## 6H-BaRuO3 (P63/mmc), Cl substituting for O (site 1 of 2), 1 in 18
r²SCAN results
cell length a: 5.767 Å
length of lattice vector c: 14.24 Å
⟨d$_{NN}$⟩ (dopant site, 2-fold coordination): 2.394 Å
change in average atomic volume: 3.383 %

## In$_5$GaP$_6$ (C222)
r²SCAN results
cell length a: 5.830 Å
lattice parameter b: 17.48 Å
length of lattice vector c: 5.831 Å

## Mg$_2$YPd (Cmcm), Au-on-Pd substitution, on 1 of 6 sublattice sites
r²SCAN results
cell length a: 4.213 Å
lattice parameter b: 10.18 Å
length of lattice vector c: 8.254 Å
⟨d$_{NN}$⟩ (dopant site, 9-fold coordination): 2.877 Å
change in average atomic volume: 0.700 %

## Mg$_2$AgO$_6$I (R3), Cd-on-Ag substitution, on 1 of 4 sublattice sites
r²SCAN results
cell length a: 5.310 Å
length of lattice vector c: 14.51 Å
⟨d$_{NN}$⟩ (dopant site, 3-fold coordination): 2.215 Å
change in average atomic volume: 0.188 %

## wurtzite-derived BeSiN$_2$, Ga-on-Si substitution, on 1 of 16 sublattice sites
r²SCAN results
cell length a: 4.993 Å
lattice parameter b: 5.744 Å
length of lattice vector c: 4.688 Å
⟨d$_{NN}$⟩ (dopant site, 4-fold coordination): 1.894 Å
change in average atomic volume: 0.814 %

## GeSi$_3$ (P3m1)
GGA-PBEsol results
cell length a: 3.872 Å
length of lattice vector c: 12.79 Å

## AuNi$_5$Te$_8$ (I$\bar{4}$m2), Co-on-Ni substitution (4-fold site), on 1 of 10 sublattice sites
r²SCAN results
cell length a: 7.671 Å
length of lattice vector c: 10.84 Å
⟨d$_{NN}$⟩ (dopant site, 4-fold coordination): 2.466 Å
change in average atomic volume: -0.324 %

## stannite-type Cu$_2$HgSnS$_4$
r²SCAN results
cell length a: 5.593 Å
length of lattice vector c: 10.92 Å
lab value: a = 5.58, c = 10.86 Å (single crystal, 296 K, single-crystal XRD)

## ScBi$_3$S$_6$ (R$\bar{3}$), Se-on-S substitution (site 2 of 2), on 1 of 24 sublattice sites
HSE results
cell length a: 11.96 Å
length of lattice vector c: 12.90 Å
⟨d$_{NN}$⟩ (dopant site, 4-fold coordination): 2.870 Å
change in average atomic volume: 0.635 %

## Ti$_2$VPd$_9$ (P4/mmm)
r²SCAN results
cell length a: 3.891 Å
length of lattice vector c: 11.68 Å

## Rb$_3$AuSn$_4$ (Pmmn), Ni-on-Au substitution, on 1 of 4 sublattice sites
r²SCAN results
cell length a: 7.284 Å
lattice parameter b: 13.31 Å
length of lattice vector c: 6.497 Å
⟨d$_{NN}$⟩ (dopant site, 4-fold coordination): 2.621 Å
change in average atomic volume: -0.889 %

## Nb3S4 (P63/m), F substituting for S (6-fold site), 1 in 16
r²SCAN results
cell length a: 9.647 Å
length of lattice vector c: 3.360 Å
⟨d$_{NN}$⟩ (dopant site, 6-fold coordination): 2.649 Å
change in average atomic volume: -0.683 %

## Ca$_2$Pd$_3$AgSb$_4$ (C222), Li-on-Pd substitution (5-fold site), on 1 of 9 sublattice sites
r²SCAN results
cell length a: 6.396 Å
lattice parameter b: 6.388 Å
length of lattice vector c: 11.33 Å
⟨d$_{NN}$⟩ (dopant site, 5-fold coordination): 2.708 Å
change in average atomic volume: 0.260 %

## NiAl3 (Pnma), As substituting for Al (3-fold site), 1 in 24
r²SCAN results
cell length a: 6.553 Å
lattice parameter b: 7.359 Å
length of lattice vector c: 4.768 Å
⟨d$_{NN}$⟩ (dopant site, 3-fold coordination): 2.429 Å
change in average atomic volume: 0.359 %

## MgRhPdZn (F$\bar{4}$3m), In-on-Mg substitution, on 1 of 8 sublattice sites
r²SCAN results
cell length a: 6.121 Å
⟨d$_{NN}$⟩ (dopant site, 8-fold coordination): 2.669 Å
change in average atomic volume: 1.028 %

## ScZr4TiSi4 (P4/m)
r²SCAN results
cell length a: 6.975 Å
length of lattice vector c: 3.751 Å

## Ba$_2$N (R$\bar{3}$m)
r²SCAN results
cell length a: 4.010 Å
length of lattice vector c: 22.93 Å
density ρ: 4.505 g/cc
⟨d$_{NN}$⟩: 2.752 Å
closest atom–atom distance: 2.752 Å
lab value: a = 4.029, c = 22.425 Å (293 K, diffraction)

## Fe5CoNi4 (P4/mmm)
r²SCAN results
cell length a: 2.511 Å
length of lattice vector c: 17.77 Å
density ρ: 8.495 g/cc
⟨d$_{NN}$⟩: 2.504 Å
closest atom–atom distance: 2.500 Å

## mcbirneyite (Cu$_3$V$_2$O$_8$), Bi-on-vanadium substitution, on 1 of 4 sublattice sites
r²SCAN results
remark: doubtful
cell length a: 5.201 Å
lattice parameter b: 5.528 Å
length of lattice vector c: 6.486 Å
⟨d$_{NN}$⟩ (dopant site, 4-fold coordination): 2.034 Å
change in average atomic volume: 3.532 %

## Nb, substitutional As atom, dopant: As, 6.25%
r²SCAN results
cell length a: 3.294 Å
⟨d$_{NN}$⟩ (dopant site, 8-fold coordination): 2.860 Å
change in average atomic volume: -0.725 %

## alpha-KB$_3$H$_8$
HSE results
cell length a: 5.294 Å
lattice parameter b: 8.152 Å
length of lattice vector c: 5.724 Å
lab value: a = 5.573, b = 8.128, c = 5.323 Å (221 K, synchrotron powder X-ray diffraction, on the paper's own axes)

## Ti$_4$GaSn (P$\bar{6}$m2), Al-on-Ga substitution, on 1 of 6 sublattice sites
r²SCAN results
cell length a: 4.625 Å
length of lattice vector c: 5.558 Å
⟨d$_{NN}$⟩ (dopant site, 11-fold coordination): 2.879 Å
change in average atomic volume: 0.225 %

## CuIn (C2/m), Ge-on-In substitution (next to 6 Cu and 6 In), on 1 of 15 sublattice sites
r²SCAN results
cell length a: 12.70 Å
lattice parameter b: 4.425 Å
length of lattice vector c: 7.407 Å
⟨d$_{NN}$⟩ (dopant site, 12-fold coordination): 2.884 Å
change in average atomic volume: -0.819 %

## BaAuCu (P$\bar{6}$m2), Pt-on-Au substitution, on 1 of 8 sublattice sites
r²SCAN results
cell length a: 4.532 Å
length of lattice vector c: 4.423 Å
⟨d$_{NN}$⟩ (dopant site, 3-fold coordination): 2.546 Å
change in average atomic volume: -1.146 %

## ScVO$_4$ (Cmcm), Nb-on-vanadium substitution, on 1 of 6 sublattice sites
HSE results
cell length a: 5.710 Å
lattice parameter b: 8.524 Å
length of lattice vector c: 6.534 Å
⟨d$_{NN}$⟩ (dopant site, 4-fold coordination): 1.835 Å
change in average atomic volume: 1.477 %

## Ge$_2$Bi$_2$Se$_5$ (Cm)
r²SCAN results
cell length a: 12.95 Å
lattice parameter b: 5.793 Å
length of lattice vector c: 9.104 Å
density ρ: 6.274 g/cc
⟨d$_{NN}$⟩: 2.648 Å
lattice parameter β (conventional cell): 132.0 °

## MnAuZn$_6$ (P4/mmm), Ag-on-Zn substitution (next to 4 Mn and 8 Zn), dopant: Ag, 16.7%
GGA-PBEsol results
cell length a: 4.011 Å
length of lattice vector c: 7.173 Å
⟨d$_{NN}$⟩ (dopant site, 12-fold coordination): 2.726 Å
change in average atomic volume: 3.722 %

## Fe$_2$Ni$_9$Zn (P4/mmm)
GGA-PBEsol results
cell length a: 3.499 Å
length of lattice vector c: 10.46 Å

## KNaSmTaO$_5$ (P4/nmm)
GGA-PBEsol results
cell length a: 5.656 Å
length of lattice vector c: 8.242 Å

## BaGaSnSb3 (P21/m)
GGA-PBEsol results
cell length a: 9.177 Å
lattice parameter b: 4.496 Å
length of lattice vector c: 9.258 Å
density ρ: 6.040 g/cc
⟨d$_{NN}$⟩: 2.911 Å
lattice parameter β (conventional cell): 95.82 °

## YAl$_6$ (P4/nbm)
r²SCAN results
cell length a: 5.862 Å
length of lattice vector c: 7.856 Å

## WPt$_2$Al$_4$ (C2/m)
r²SCAN results
cell length a: 7.411 Å
lattice parameter b: 4.278 Å
length of lattice vector c: 7.325 Å
density ρ: 10.36 g/cc
⟨d$_{NN}$⟩: 2.539 Å
avg. distance from W to its 14 NNs: 2.823 Å